1. Ir8Ge3Si [Pmm2]: WC average DOS within approximately ±0.4 eV of the Fermi level 0.490 states/eV per atom
2. Co2Fe [I4/mmm]: DFT-PBE ρ 8.592 g cm⁻³, mean NN distance 2.458 Å, a 2.495 Å, unit-cell edge length c 10.79 Å, average nearest-neighbor distance at the 12-coordinate Fe site 2.538 Å
3. orthorhombic Ga2Zn2Au [Ccc2], -1.5% biaxial strain in (010), no Poisson relaxation: MACE-MPA-0 (machine-learned potential) (remark: doubtful: it relaxed to a cell whose proportions differ from the given one's by over 8%) E(ε) − E(0) 3.236 meV/atom, ⟨σ_∥⟩ (tension positive) -1.974 GPa
4. WC2 [P63/mmc]: DFT-PBE average DOS within approximately ±0.4 eV of the Fermi level 0.184 states/eV per atom
5. hexagonal HfN [P-6m2]: DFT-PBEsol average DOS within approximately ±0.2 eV of the Fermi level 0.745 states/eV per atom, mean Fermi speed 3.504 10⁵ m/s, E − E(P63/mmc) 379.0 meV/atom
6. elpasolite InNaCs2Cl6, -1.6% equibiaxial strain in (001): DFT-PBE electron effective mass m* 0.44 m_e
7. rhombohedral Ir3CrSi4 [R3]: PET-OMat-S (machine-learned potential) bulk elastic modulus 133 GPa
8. tetragonal AlScAs2 [P4/mmm]: DFT-PBEsol volume per atom 19.3 Å³/atom
9. bcc Mg: DFT (LDA) volume per atom 21.5 Å³/atom; vs experiment: Mg (P63/mmc): volume 23.79 Å³/atom (diffraction)
10. rhombohedral Al4IrPt3 [R3]: DFT-PBE (remark: doubtful: it includes the strain energy of another functional's geometry) formation energy per atom -0.95 eV/atom
11. orthorhombic Zn2SeTe [Pmmm]: WC (remark: doubtful) average DOS within approximately ±0.4 eV of the Fermi level 0.345 states/eV per atom
12. In4SiGe3O14 [R-3m], -1% uniaxial strain along [1-100]: PET-OMat-S (machine-learned potential) E(ε) − E(0) 0.615 meV/atom, uniaxial stress σ (positive in tension) -1.881 GPa
13. zinc-blende AlP, -1.6% equibiaxial strain in (111): WC electron effective mass m* 0.32 m_e
14. rhombohedral InBSb2 [R3m], pressurized to 2 GPa: r2SCAN+D3(BJ) computed band-gap energy 0.00 eV
15. GeSc2Te4, two-dimensional (2D) nanosheet: DFT (LDA) hole conductivity effective mass (directional harmonic mean) 0.251 m_e
16. In2AlAsP2 [P3m1], at 2 GPa: DFT-PBEsol computed band-gap energy 0.77 eV